First-principles data

Calculations on 2H-tin disulfide (space group P-3m1) (+0.8% biaxial strain in the (10-10) plane) with CHGNet 0.3.0+D3(BJ) (machine-learned potential) yield an elastic strain energy of 0.459 meV per atom and a mean in-plane stress (negative in compression) of 0.415 GPa. With r2SCAN, we obtain for Ta2V5 (space group I4/mmm) a calculated VBM–CBM gap of 0.0 eV. With r2SCAN, we obtain for NiPdV4 (space group Cmmm) (+3% biaxial strain in the (001) plane) a longest V–X distance (X = first-shell neighbor) of 2.942 Å and an out-of-plane strain ε_⊥ for the (001) orientation of -4.173 %. With PET-OMat-S (machine-learned potential), we obtain for PdAuCuSn2 (space group P3m1) an incompressibility of 88 GPa. Calculations on zinc orthovanadate (space group P-1) with MACE-MPA-0 (machine-learned potential) yield a softest optical mode frequency at q = 0 (negative if unstable) of 69.63 cm⁻¹. With EAM (force field), we obtain for AlPt5 (space group P4/mmm) (remark: without LO-TO splitting) a highest-frequency Γ mode without LO–TO splitting of 280 cm⁻¹. With HSE06+D3(BJ), we obtain for Nb2ReS8Zr (space group P3m1) (+1.6% biaxial strain in the (0001) plane, other dimensions held) a calculated VBM–CBM gap of 0.0 eV. Calculations on IO6PtRb (space group P312) (-0.8% biaxial strain in the (11-20) plane) with PBEsol yield an elastic strain energy of 0.608 meV per atom and a mean in-plane stress (negative in compression) of -0.740 GPa. Calculations on CdZnTe2 (space group Pmm2) (-2% biaxial strain in the (001) plane) with GW (G₀W₀@r2SCAN) yield a calculated VBM–CBM gap of 1.9 eV. Calculations on As8GeSe8Sn7 (space group P2) (at 2 GPa) with DD-r2SCANH yield a calculated VBM–CBM gap of 1.7 eV. Calculations on SiTe3Tl (space group C2/m) with r2SCAN+rVV10 (remark: without LO-TO splitting) yield a highest-frequency Γ mode without LO–TO splitting of 452 cm⁻¹. Calculations on AuBe5-type ZrNi5 (space group F-43m) with PBEsol yield a ΔE_f of -0.3 eV/atom. Measurements on it find a formation enthalpy of -209.9 kJ/mol (powder, calorimetry).